trigonal Sr<sub>3</sub>Sc<sub>2</sub>HfO<sub>9</sub> (P-3m1, trigonal) by DFT (r2SCAN) -> lattice constant a 5.813 Å, lattice constant c 7.135 Å, density 5.370 g/cm³, mean distance to the nearest neighbour 2.214 Å
monoclinic S (elemental sulfur) (P2<sub>1</sub>/c, monoclinic) by r2SCAN+D3(BJ) -> lattice constant a 9.716 Å, lattice constant b 7.702 Å, lattice constant c 9.319 Å, density 2.188 g/cm³, mean distance to the nearest neighbour 2.002 Å, β of the conventional cell 102.4 °; vs experiment: a = 9.68, b = 7.641, c = 9.409 Å (163 K, X-ray structure analysis, on the paper's own axes), density = 2 g/cm³ (monoclinic β)
triclinic Mg<sub>2</sub>ErMn<sub>6</sub>Ni<sub>3</sub> (P-1, triclinic) by DFT (PBE) -> lattice constant a 4.886 Å, lattice constant b 4.953 Å, lattice constant c 8.690 Å
tetragonal W<sub>3</sub>Si<sub>2</sub> (P4/mbm, tetragonal), biaxially strained by -2% in the (001) plane by DFT (r2SCAN) -> lattice constant a 6.432 Å, lattice constant c 3.401 Å, density 14.35 g/cm³, mean distance to the nearest neighbour 2.476 Å, shortest distance from W to its first shell of neighbours 2.512 Å, longest distance from W to its first shell of neighbours 2.556 Å
orthorhombic MgNi<sub>2</sub>O<sub>3</sub> (Immm, orthorhombic) by hybrid DFT (HSE06) (remark: not the ground state) -> lattice constant a 2.969 Å, lattice constant b 4.196 Å, lattice constant c 8.862 Å, density 5.706 g/cm³, mean distance to the nearest neighbour 2.091 Å
FeRh4AuGa2 (P4/mmm), +3% biaxial strain in the (001) plane by DFT (PBEsol) -> lattice constant a 4.178 Å, lattice constant c 6.362 Å, density 12.02 g/cm³, mean distance to the nearest neighbour 2.593 Å, shortest distance from Au to its first shell of neighbours 2.694 Å, longest distance from Au to its first shell of neighbours 2.954 Å
orthorhombic Ga<sub>5</sub>AlP<sub>2</sub>As<sub>4</sub> (Pmm2, orthorhombic) by DFT (r2SCAN) -> lattice constant a 3.957 Å, lattice constant b 3.957 Å, lattice constant c 16.78 Å, density 4.659 g/cm³, mean distance to the nearest neighbour 2.413 Å, shortest distance from Ga to its first shell of neighbours 2.385 Å
rhombohedral Hf<sub>2</sub>TaSe<sub>6</sub> (R-3, rhombohedral) by r2SCAN+D3(BJ) -> lattice constant a 6.318 Å, lattice constant c 18.64 Å, density 7.822 g/cm³, mean distance to the nearest neighbour 2.616 Å, shortest distance from Se to its first shell of neighbours 2.606 Å, longest distance from Se to its first shell of neighbours 2.654 Å
orthorhombic FeSnPb (Ima2, orthorhombic), treated as non-magnetic by DFT (r2SCAN) -> lattice constant a 5.528 Å, lattice constant b 6.475 Å, lattice constant c 6.463 Å, density 10.96 g/cm³, mean distance to the nearest neighbour 2.748 Å
monoclinic Al<sub>2</sub>Ge<sub>2</sub>O<sub>7</sub> (C2/m, monoclinic), at a pressure of 9 GPa by DFT (r2SCAN) -> lattice constant a 5.895 Å, lattice constant b 8.147 Å, lattice constant c 4.787 Å, density 4.598 g/cm³, mean distance to the nearest neighbour 1.751 Å, mean distance from the Al site to its 6 nearest neighbours 1.929 Å
La2GeCl2 (R-3m), +1.6% biaxial strain in the (0001) plane by HSE06+D3 -> lattice constant a 4.426 Å, lattice constant c 28.12 Å, density 4.400 g/cm³, mean distance to the nearest neighbour 2.989 Å, shortest distance from La to its first shell of neighbours 2.970 Å, longest distance from La to its first shell of neighbours 3.067 Å
cubic La<sub>3</sub>Cu<sub>3</sub>Bi<sub>4</sub> (I-43d, cubic) by DFT (PBEsol) -> lattice constant a 9.943 Å, density 9.752 g/cm³, mean distance to the nearest neighbour 2.854 Å; vs experiment: a = 9.97 Å
monoclinic Ge<sub>10</sub>Sn<sub>3</sub>SiC<sub>2</sub> (Cm, monoclinic), +1.2% axial strain in the [010] direction by DFT (r2SCAN) -> lattice constant a 13.57 Å, lattice constant b 7.928 Å, lattice constant c 7.878 Å, density 5.436 g/cm³, mean distance to the nearest neighbour 2.264 Å, shortest distance from Si to its first shell of neighbours 2.026 Å
monoclinic YLuH<sub>2</sub>O<sub>2</sub>S<sub>2</sub> (Pm, monoclinic) by hybrid DFT (HSE06) -> lattice constant a 5.404 Å, lattice constant b 3.884 Å, lattice constant c 6.297 Å, density 4.965 g/cm³, mean distance to the nearest neighbour 1.739 Å, β of the conventional cell 113.6 °
monoclinic MnFe<sub>2</sub>SiGe (P2/m, monoclinic) by DFT (r2SCAN) -> lattice constant a 6.573 Å, lattice constant b 3.952 Å, lattice constant c 10.26 Å, density 6.665 g/cm³, mean distance to the nearest neighbour 2.418 Å, β of the conventional cell 90.11 °
orthorhombic Zr<sub>2</sub>TiRh<sub>3</sub> (Immm, orthorhombic) by DFT (r2SCAN) -> lattice constant a 3.185 Å, lattice constant b 4.343 Å, lattice constant c 14.75 Å, density 8.773 g/cm³, mean distance to the nearest neighbour 2.658 Å, shortest distance from Ti to its first shell of neighbours 2.593 Å
monoclinic Cu<sub>5</sub>Ge (C2/m, monoclinic) by DFT (r2SCAN) -> lattice constant a 8.098 Å, lattice constant b 3.692 Å, lattice constant c 5.125 Å, density 8.964 g/cm³, mean distance to the nearest neighbour 2.519 Å, β of the conventional cell 109.3 °
BaIrPb (P4/nmm), at 8 GPa by DFT (r2SCAN) -> lattice constant a 4.511 Å, lattice constant c 7.584 Å, density 11.55 g/cm³, mean distance to the nearest neighbour 2.923 Å, shortest distance from Pb to its first shell of neighbours 2.722 Å, longest distance from Pb to its first shell of neighbours 2.722 Å
monoclinic HfZr<sub>3</sub>S<sub>8</sub> (C2/m, monoclinic) by r2SCAN+D3(BJ) -> lattice constant a 24.22 Å, lattice constant b 3.658 Å, lattice constant c 6.333 Å, density 4.345 g/cm³, mean distance to the nearest neighbour 2.551 Å, β of the conventional cell 105.2 °
orthorhombic InS (indium(II) sulfide) (Pnnm, orthorhombic), +1% axial strain in the [001] direction by hybrid DFT (HSE06) -> lattice constant a 4.866 Å, lattice constant b 10.56 Å, lattice constant c 3.994 Å, density 4.756 g/cm³, mean distance to the nearest neighbour 2.515 Å, shortest distance from In to its first shell of neighbours 2.515 Å; vs experiment: InS (Pnnm): a = 4.443, b = 10.642, c = 3.94 Å (diffraction, on the paper's own axes); unstrained InS (Pnnm): density = 5.18 g/cm³
orthorhombic La<sub>4</sub>PtSe<sub>3</sub> (Cmmm, orthorhombic), +1% axial strain in the [010] direction by DFT (r2SCAN) -> lattice constant a 8.704 Å, lattice constant b 12.53 Å, lattice constant c 4.227 Å, density 7.112 g/cm³, mean distance to the nearest neighbour 3.001 Å, shortest distance from Se to its first shell of neighbours 3.034 Å
tetragonal Ba<sub>4</sub>Zn<sub>6</sub>TlGaSn<sub>8</sub> (I-42m, tetragonal) by DFT (r2SCAN) -> lattice constant a 6.885 Å, lattice constant c 22.44 Å, density 6.760 g/cm³, mean distance to the nearest neighbour 2.932 Å
GdZn2SiGe (P4/mmm) by DFT (PBEsol) -> lattice constant a 4.009 Å, lattice constant c 11.01 Å, density 7.298 g/cm³, mean distance to the nearest neighbour 2.592 Å
tetragonal LaNiCuSi<sub>2</sub> (P4/nmm, tetragonal), biaxially strained by +0.5% in the (001) plane by DFT (r2SCAN) -> lattice constant a 4.135 Å, lattice constant c 9.699 Å, density 6.354 g/cm³, mean distance to the nearest neighbour 2.540 Å, shortest distance from Cu to its first shell of neighbours 2.455 Å, longest distance from Cu to its first shell of neighbours 2.455 Å